Computed values

| Compound | Space group | Case | expt. | Functional | Remark | Result |
|---|---|---|---|---|---|---|
| Zn4S3Se | P3m1 | +1.5% biaxial strain in the (0001) plane, other dimensions held | - | GGA-PBEsol | - | average nearest-neighbour interatomic distance 2.352 Å; minimum first-shell coordination distance d_min of Zn 2.333 Å; longest Zn–neighbour distance in the first coordination sphere 2.455 Å |
| B2 LiMg | Pm-3m | at 1.5 GPa | - | PET-OMAD-S (machine-learned potential) | - | volume per atom 18.8 Å³ per atom |
| AlBNAs | P-6m2, hexagonal | - | - | PBE+D3(BJ) | - | volume per atom 16.3 Å³ per atom |
| zinc blende Sn0.5Ge0.5 | - | - | - | GFN1-xTB (tight binding) | - | volume per atom 28.3 Å³ per atom |
| Na2HgSn | F-43m, cubic | - | - | AM05 | - | formation energy from the elements -0.20 eV atom⁻¹ |
| Hf2TiMoSi4 | Pmmm | - | - | DFT-LDA | - | density of states within about 0.2 eV of the Fermi energy 0.628 states/eV per atom |
| K2V2OF10 | P2/c | - | - | PBE+U | - | unit cell dimension a 6.849 Å; b lattice parameter 5.386 Å; lattice constant c 13.98 Å; angle β between the conventional lattice vectors a and c 104.0 degrees |
| WGe2SiO8 | Immm | - | - | GGA-PBE | - | volume per atom 9.9 Å³ per atom |
| ordered HfS0.5SeTe0.5 | Cm, monoclinic | - | - | PBE+D3(BJ) | - | minimum first-shell coordination distance d_min of S 2.530 Å; longest S–neighbour distance in the first coordination sphere 2.555 Å |
| 2H delafossite cuprous aluminate | - | ε = -4.5% along [0001], all other strain components zero | unstrained CuAlO2 (delafossite, R-3m): highest zone-centre phonon 767 cm⁻¹ (powder, Raman spectroscopy) | GGA-PBEsol | without LO-TO splitting | highest phonon wavenumber at q = 0 (without LO–TO splitting) 907 cm-1 |
| TaReSe4 | - | nanosheet | - | DFT-LDA | - | EA 4.23 eV |
| Heusler MnCo2Si | - | - | - | r²SCAN | - | density of states within about 0.2 eV of the Fermi energy 0.273 states/eV per atom; ⟨v_F⟩ 5.816 10⁵ m/s; spin polarization near E_F 98.91 %; Hill shear modulus 128.9 GPa; Young's modulus (Voigt–Reuss–Hill average) 327.5 GPa; c11 355.1 GPa |
| Sc3BSn | Pm-3m, cubic | ε_[111] = +2%, uniaxial | - | r²SCAN | - | strain energy E_s 3.787 meV per atom; uniaxial tensile stress (negative in compression) 3.083 GPa |
| WV3Se6Te2 | P3m1, trigonal | in the WMo3Se6Te2 lattice | - | GGA-PBEsol | - | density of states within about 0.4 eV of the Fermi energy 0.488 states/eV per atom; spin polarization near E_F -15.97 %; largest local magnetic moment (spin contribution) 0.748 μB |
| ReSSe | P-1, triclinic | (001) in-plane biaxial strain of +2%, no out-of-plane cell relaxation | - | PBE+D3(BJ) | - | average nearest-neighbour interatomic distance 2.425 Å; minimum first-shell coordination distance d_min of Se 2.476 Å; longest Se–neighbour distance in the first coordination sphere 2.652 Å |
| LaTiAl2O6 | P4/nbm, tetragonal | - | - | GGA-PBEsol | - | density ρ 5.563 g cm⁻³; average nearest-neighbour interatomic distance 1.945 Å; unit cell dimension a 5.198 Å; lattice constant c 7.441 Å; mean bond length between the Ti site and its 12 nearest neighbours 2.563 Å |
| Bi2Sb4Se6Te3 | - | sheet | - | DFT-LDA | doubtful: it includes the strain energy of another functional's geometry | formation energy from the elements -0.14 eV atom⁻¹ |
| Fe3Co3Ga2C | P4mm | - | - | PET-OMat-S (machine-learned potential) | - | formation energy from the elements -0.11 eV atom⁻¹ |
| CoNiCu2 | Pmm2, orthorhombic | ε_[100] = +1%, uniaxial | - | EAM (force field) | - | strain energy E_s 0.610 meV per atom; uniaxial tensile stress (negative in compression) 1.659 GPa |
| IrCu2Al | R3m | - | - | optB88-vdW | - | formation energy from the elements -0.24 eV atom⁻¹ |
| Si2N2O | Cmc21 | -0.8% biaxial strain in the (001) plane | - | PBEsol+D3(BJ) | - | strain energy E_s 1.295 meV per atom; ⟨σ_∥⟩ (tension positive) -2.194 GPa |
| Li2MnV3O8 | R3m | - | - | RPBE | doubtful: it includes the strain energy of another functional's geometry | formation energy from the elements -2.01 eV atom⁻¹ |
| K2NiO2 | I4/mmm | -3.6% biaxial strain in the (001) plane | - | HSE03 | - | largest local magnetic moment (spin contribution) 1.408 μB |
| Pb2AlNbO6 | P4/mmm, tetragonal | - | - | GGA-PBE | - | volume per atom 12.6 Å³ per atom |